When Ba₂PCl [No. 166] is calculated with PBE, the E_form is -1.73 eV per atom.
When GdIr₄Be [No. 65] is calculated with r2SCAN, the shear modulus is 95 GPa and the modulus of elasticity is 250 GPa.
When BaSnBi₂ [No. 123] is calculated with r2SCAN, the total magnetic moment per atom is 0.00 μ_B/atom.
We ran r2SCAN on RbKCu2F6 [P4/nbm] and found that its maximum local magnetic moment is 0.72 Bohr magnetons, its spontaneous magnetization is 0.00 T and its magnetic energy difference ΔE = E_other − EFM (lowest-energy other order) is -55 meV per magnetic atom.
When CoTiNbO₆ [No. 146] (ISPIN = 1) is calculated with r2SCAN+U, the ρ is 4.92 g/cm3.
We ran PBE on Cs3VO4 [Pmn21] and found that its E_form is -2.13 eV per atom.
When Ta2Mn3Fe [P63/mmc] is calculated with r2SCAN, the total magnetic moment per atom is 0.00 μ_B/atom.
When Cs2TiI4Br2 [I4/mmm] is calculated with r2SCAN+rVV10, the total magnetic moment per atom is 0.00 μ_B/atom.
We ran r2SCAN+rVV10 on NaAuSb [No. 186] and found that its E_form is -0.34 eV per atom.
We ran r2SCAN on RaNbO₃ [No. 221] and found that its E_form is -3.01 eV per atom.
We ran r2SCAN on antiperovskite Mn₃AgN [No. 221] and found that its cell volume per atom is 13.0 Å3/atom. In the lab, it shows a volume of 12.99 Å³/atom (diffraction).
When LiAg₃Mn₂O₆ [No. 12] is calculated with r2SCAN+U, the total magnetic moment per atom is 0.00 μ_B/atom.
When magnesium silicofluoride (MgSiF₆) [No. 163] is calculated with r2SCAN, the cell volume per atom is 10.6 Å3/atom.
When Li2Si2O5 [C2] is calculated with r2SCAN, the ρ is 2.36 g/cm3, the E_hull (compound itself excluded from the hull) is 95 meV per atom and the cohesive energy of the solid is 5.70 eV per atom. In the lab, Li2Si2O5 (phase not stated) shows a density of 2.45 g/cm³ (single crystal).
When LaNiAs [No. 194] is calculated with PBE, the ρ is 7.27 g/cm3, the E_hull (compound itself excluded from the hull) is -28 meV per atom, the cohesive energy of the solid is 5.06 eV per atom and the Fermi-level density of states is 0.34 per eV per atom.
When Be₂I₃Br [No. 17] is calculated with HSE06, the calculated minimum direct energy gap is 4.86 eV.
When cuprous sulfide (Cu₂S) [No. 63] is calculated with r2SCAN+rVV10, the ρ is 5.58 g/cm3, the E_hull (compound itself excluded from the hull) is 37 meV per atom, the cohesive energy of the solid is 3.97 eV per atom and the Fermi-level density of states is 0.03 per eV per atom. Measurements on Cu2S (phase not stated) find a density of 5.6 g/cm³ (293 to 298 K) and a cohesive energy of 3.55 eV per atom (heats of formation).
When K₃TlS₂ [No. 224] is calculated with r2SCAN, the E_form is -1.03 eV per atom.
We ran r2SCAN+D3 on HgAuSCl [No. 11] and found that its ρ is 7.56 g/cm3 and its E_hull (compound itself excluded from the hull) is 52 meV per atom.
We ran PBE on NaGeN [No. 186] and found that its cell volume per atom is 14.6 Å3/atom.
When LiGaGe-type lithium zinc antimonide is calculated with r2SCAN, the E_form is -0.45 eV per atom.
When silver(I) tricyanomethanide (AgC₄N₃) [No. 167] is calculated with r2SCAN, the cell volume per atom is 13.5 Å3/atom.
We ran G0W0 from r2SCAN on zinc metaborate (ZnB₂O₄) [No. 148] (start: r²SCAN) and found that its lowest direct QP gap from one-shot GW starting from r2SCAN is 8.33 eV and its direct QP gap minus fundamental QP gap (G_0W_0 from r2SCAN) is 0.21 eV.
When CdBe₄Te₅ [No. 82] is calculated with r2SCAN (remark: without LO-TO splitting), the top zone-centre optical mode is 468 1/cm.